DFT results

Q: What does Meep, on r²SCAN with the gap of HSE06 give for Cu3 O8 Ta2 [P-1]?
A: The wire-grid extinction ratio at 193 nm is 17.5 dB and the wire-grid transmittance at 193 nm is 32 %.

Q: What does Boltzmann equation in the hybrid HSE06 give for pyrochlore Lu₂V₂O₇?
A: The mean width of the phonons, as a share of their frequency, at 300 K by the Boltzmann equation in HSE06 is 17.21 %.

Q: What does a photodiode's simulation (drift-diffusion, with HSE06's gap and AMSET on r²SCAN's bands) give for Bi2SiO5 [Cmc21]?
A: The photodiode bandwidth is 2.43 GHz, the bandwidth-efficiency product is 2.43 GHz, the saturation current density is 716.5 A/cm² and the quantum efficiency at 193 nm is 100 %.

Task: estimate the G0W0 with spin-orbit coupling result for Ag2 B1 Ga1 S4 [I-4].
Answer: calculated band gap 2.87 eV

Task: estimate the r²SCAN+U result for double perovskite strontium magnesium molybdate [I4/m].
Answer: calculated band gap 2.63 eV
As measured, Sr2MgMoO6 (I4/m) has a band gap of 2.7 eV (powder, diffuse reflectance).

Q: What does r²SCAN+rVV10 give for Bi1 Cl4 Dy3 O4 [Amm2]?
A: The density is 7.29 g/cm³ and the energy above competing phases is -3 meV/atom.

Q: What does DFT-r2SCAN give for In1 Mg2 N1 [P6₃/mmc]?
A: The volume is 17.0 Å³/atom.

Q: What does Boltzmann equation in PET-OMat, on a structure that the potential relaxed and DFT didn't give for orthorhombic chromium vanadate [Cmcm] (temperature: 300)?
A: The mean width of the phonons, as a share of their frequency, at 300 K by the Boltzmann equation in a learned potential is 0.71 %, the share of the lattice thermal conductivity that is tunnelling between modes at 300 K by the Boltzmann equation in a learned potential is 0.99 %, the share of the heat-carrying phonons' scattering that is by four-phonon collisions at 300 K by the Boltzmann equation in a learned potential is 4.2 % and the free path beyond which half of the heat is carried at 300 K by the Boltzmann equation in a learned potential is 58.7 nm.

Task: estimate the strained cells' stresses (r²SCAN+rVV10) result for Pb3SnTe4 [R-3m] (temperature: 600, bands: hse06, carriers: holes, doping: 19).
Answer: longitudinal modulus, as AMSET was given it 83 GPa

Q: What does r²SCAN+rVV10 give for Cl2 Ge1 La2 [R-3m]?
A: The density is 4.57 g/cm³, the energy above competing phases is 18 meV/atom and the cohesive energy is 5.03 eV/atom.

Q: What does DFT-HSE06 give for Ag2 Be1 Se4 Sn1 [I-42m]?
A: The calculated band gap is 0.73 eV.

Q: What does DFT-r2SCAN give for the (11-1) surface of Ti4V3 [P21/m]?
A: The work function is 3.51 eV.

Q: What does DFT-r2SCAN give for wurtzite zinc telluride [P6₃mc]?
A: The lattice thermal conductivity along a at 300 K by the Boltzmann equation in r2SCAN is 15.67 W/(m K), the lattice thermal conductivity along b at 300 K by the Boltzmann equation in r2SCAN is 15.67 W/(m K), the lattice thermal conductivity along c at 300 K by the Boltzmann equation in r2SCAN is 16.20 W/(m K), the free path beyond which half of the heat is carried at 300 K by the Boltzmann equation in r2SCAN is 286.2 nm, the mean lattice thermal conductivity with one isotope of each element at 300 K by the Boltzmann equation in r2SCAN is 16.42 W/(m K) and the share of the heat-carrying phonons' scattering that is by four-phonon collisions at 300 K by the Boltzmann equation in r2SCAN is 19.3 %.
As measured, ZnTe (F-43m) has a thermal conductivity of 0.18 W/(cm K) (300 K, lattice part).

Q: What does DFT-r2SCAN give for Al2 In1 P3 [Cc]?
A: The electronic permittivity by r2SCAN is 8.01.

Task: estimate the DFT-r2SCAN result for Ge1 S1 Y2 [R-3m].
Answer: formation energy -1.69 eV/atom

Task: estimate the DFT-r2SCAN result for Sc6Ni2Al [Immm].
Answer: density 3.85 g/cm³, energy above competing phases -4 meV/atom, cohesive energy 4.48 eV/atom and states at Fermi level 0.79 per eV per atom

Task: estimate the Boltzmann equation in r²SCAN result for Ni1 P4 Si3 [I-42m].
Answer: share of the lattice thermal conductivity that is tunnelling between modes at 300 K by the Boltzmann equation in r2SCAN 0.27 %, ratio of the best direction's lattice thermal conductivity to the worst's at 300 K by the Boltzmann equation in r2SCAN 1.16, lattice thermal conductivity in its worst direction at 300 K by the Boltzmann equation in r2SCAN 41.94 W/(m K), mean width of the phonons, as a share of their frequency, at 300 K by the Boltzmann equation in r2SCAN 0.40 % and mean lattice thermal conductivity in r2SCAN at 300 K 46.4 W/(m K)
Experiment gives it a thermal conductivity of 10 W/(m K) (polycrystal, 300 K, PPMS thermal transport option).

Q: What does DFT-r2SCAN give for Fe5 O16 P4 [P-1]?
A: The shear modulus is 44 GPa and the Young's modulus is 113 GPa.

Task: estimate the HSE06, with r²SCAN's spin-orbit correction and a shift set by hand result for Ag1 Cu1 Hg1 S4 Si1 [I-4] (wavelength: 850, thickness: 800, diameter: 10, bias: 2.8, gap: HSE06, bands: hse06, shift: -0.42) (remark: with an input set by hand).
Answer: calculated band gap in the photodiode 1.02 eV

Q: What does the Boltzmann equation for a metal (r²SCAN, scaled by Ziman's formula, with PBEsol's spin-orbit correction) give for rock salt gallium telluride [Fm-3m]?
A: The phonon-limited resistivity at 77 K by Ziman's formula in r2SCAN, with any correction for spin-orbit coupling is 3.74 μΩ cm.

Q: What does Ziman's formula (on r²SCAN's electron-phonon coupling, with PBEsol's spin-orbit correction) give for N1 Ta1 Zr1 [P4/nmm]?
A: The rise of the phonon-limited resistivity with temperature at 300 K in r2SCAN, with any correction for spin-orbit coupling is 0.410 % per K.

Task: estimate the DFT-r2SCAN result for ZrAgZn [I4mm] (remark: the magnetic order is undecided).
Answer: largest atomic moment 0.38 μB, magnetisation 0.00 T, size of the spin polarisation at Fermi level 0.00 % and lead of parallel spins over the best other order -1 meV per magnetic atom

Task: estimate the DFT-r2SCAN result for scheelite-type silver perrhenate.
Answer: static dielectric constant 8.2

Q: What does DFT-r2SCAN give for Cu5 Ga2 Pd1 [Pbam]?
A: The bulk modulus is 155 GPa.